{"compound": "Ba2IrO4", "space_group": "I4/mmm", "system": "-2% biaxial strain in the (001) plane", "method": "rSCAN", "density of states within about 0.2 eV of the Fermi level [states/eV per atom]": 0.481}
{"compound": "V2TiWS8", "space_group": "Pmm2, No. 25", "method": "rVV10", "formation energy [eV/atom]": -1.02}
{"compound": "SnSi5C2", "space_group": "Pmm2", "system": "+5.4% shear strain between [010] and [100]", "method": "sX-LDA", "density of states within about 0.2 eV of the Fermi level [states/eV per atom]": 0.247}
{"compound": "HfSn2SiO8", "space_group": "Pmm2, No. 25", "method": "PBEsol", "volume [Å³/atom]": 11.2}
{"compound": "MnBSbO", "space_group": "Pmc21", "method": "PBEsol", "density of states within about 0.4 eV of the Fermi level [states/eV per atom]": 0.409, "largest spin moment on one atom [μB]": 3.397}
{"compound": "NaUS4", "space_group": "R-3m", "method": "MS-PBEl", "formation energy [eV/atom]": -0.75}
{"compound": "zvyagintsevite (Pd3Pb)", "method": "r²SCAN", "theoretical band gap [eV]": 0.00}
{"compound": "Sr2Pd4As3Bi", "space_group": "P-4m2", "method": "optB88-vdW", "density of states within about 0.2 eV of the Fermi level [states/eV per atom]": 0.536}
{"compound": "AsS2", "space_group": "C2/m, No. 12", "system": "under uniaxial strain of +2% in the [010] direction, other dimensions fixed", "method": "rev-vdW-DF2", "electron effective mass [m_e]": 0.45}
{"compound": "SnSiO4", "space_group": "P321", "method": "rigid-ion Morse (force field)", "highest zone-centre vibration of the computed cell [cm⁻¹]": 1055}
{"compound": "B2 PbSe", "system": "at a pressure of 4 GPa", "method": "r²SCAN", "mean Fermi velocity [10⁵ m/s]": 5.317}
{"compound": "LiNbO3-type ZnTiO3", "space_group": "R3c", "system": "+1.2% uniaxial strain along [0001]", "method": "PBEsol", "energy relative to the unstrained cell [meV/atom]": 0.742, "uniaxial stress, positive in tension [GPa]": 2.339}
{"compound": "SnSTe", "space_group": "R-3m, No. 166", "method": "LDA", "volume [Å³/atom]": 24.9}
{"compound": "Li2NbVS4", "space_group": "P-6m2, No. 187", "system": "constrained to the Li2NbVSe4 lattice", "method": "PET-OMat-S (machine-learned potential)", "bulk modulus [GPa]": 21}
{"compound": "Rh4Sb4SeS3", "space_group": "R3, No. 146", "system": "(0001) in-plane biaxial strain of +1.5%", "method": "HSE06", "strain normal to the (0001) plane [%]": -1.111}
{"compound": "Si5C2Sn3", "space_group": "Cm", "system": "+1% uniaxial strain along [010]", "method": "r²SCAN", "volume [Å³/atom]": 18.8}
{"compound": "Ta4TiPt3", "space_group": "Cmmm, No. 65", "method": "r²SCAN", "lattice constant a [Å]": 7.658, "lattice constant b [Å]": 8.420, "lattice constant c [Å]": 4.108, "density [g/cm³]": 17.01, "mean distance to the nearest neighbour [Å]": 2.785}
{"compound": "ZrCu4Cd", "space_group": "F-43m, No. 216", "method": "PBEsol", "Poisson's ratio (Hill average)": 0.295, "longitudinal speed of sound in a polycrystal [km/s]": 5.162, "transverse speed of sound in a polycrystal [km/s]": 2.786, "elastic Debye temperature [K]": 383.9}
{"compound": "Hf2TiCrN4", "space_group": "Pmm2, No. 25", "system": "(100) in-plane biaxial strain of -0.8%", "method": "SevenNet-l3i5 (machine-learned potential)", "volume [Å³/atom]": 10.6}
{"compound": "Y3PtLi2", "space_group": "P-3m1", "system": "on the lattice of Y3PtZn2", "method": "TASK", "density of states within about 0.2 eV of the Fermi level [states/eV per atom]": 0.518}
{"compound": "VHf2SSe5", "space_group": "Cm", "method": "r2SCAN+D3(BJ)", "magnetic moment [μB/atom]": 0.13}
{"compound": "Rb3MnCl5", "space_group": "I4/mcm", "method": "r²SCAN", "magnetic moment [μB/atom]": 0.56}
{"compound": "CaMoF6", "space_group": "Fm-3m, No. 225", "method": "SevenNet-0 (machine-learned potential)", "volume [Å³/atom]": 19.5}
{"compound": "Ga3Al5N7P", "space_group": "P3m1", "system": "+2.25% shear strain between [1-100] and [0001]", "method": "PBEsol", "density of states within about 0.4 eV of the Fermi level [states/eV per atom]": 0.067, "energy relative to the unstrained cell [meV/atom]": 1.425, "shear stress [GPa]": 1.629}
{"compound": "Zn8SeS3Te4", "space_group": "C2, No. 5", "method": "HSE06", "electron effective mass [m_e]": 0.15}
{"compound": "Ru3Pt2NiAl2", "space_group": "P4/mmm, No. 123", "system": "+5.4% shear deformation between [001] and [110]", "method": "r²SCAN", "mean distance to the nearest neighbour [Å]": 2.528, "shortest distance from Ru to its first shell of neighbours [Å]": 2.500, "longest distance from Ru to its first shell of neighbours [Å]": 2.813}
{"compound": "MgCu2SiS4", "space_group": "I-42m, No. 121", "method": "PBEsol", "formation energy [eV/atom]": -0.75}
{"compound": "Hf4Au4BiSb3", "space_group": "Fmm2, No. 42", "method": "r2SCAN+D3(BJ)", "density [g/cm³]": 12.27, "mean distance to the nearest neighbour [Å]": 2.799, "lattice constant a [Å]": 6.126, "lattice constant b [Å]": 8.960, "lattice constant c [Å]": 20.47, "mean distance from the Au site to its 9 nearest neighbours [Å]": 2.893}
{"compound": "ordered Ge0.125Si0.875", "space_group": "R-3m, No. 166", "method": "LDA", "volume [Å³/atom]": 21.5}
{"compound": "CaTiIrAl", "space_group": "P4/nmm, No. 129", "system": "(110) in-plane biaxial strain of -1.5%, no out-of-plane cell relaxation", "method": "r²SCAN", "mean distance to the nearest neighbour [Å]": 2.729, "shortest distance from Ti to its first shell of neighbours [Å]": 2.703, "longest distance from Ti to its first shell of neighbours [Å]": 2.837}
{"compound": "LaHg2Al", "space_group": "Fm-3m, No. 225", "method": "PBEsol", "volume [Å³/atom]": 23.6}
{"compound": "PtS", "space_group": "P42/mmc", "system": "-0.75% biaxial strain in the (001) plane", "method": "r²SCAN", "volume [Å³/atom]": 18.5, "experimental value": "unstrained PtS (P42/mmc): volume 18.36 Å³/atom (diffraction)"}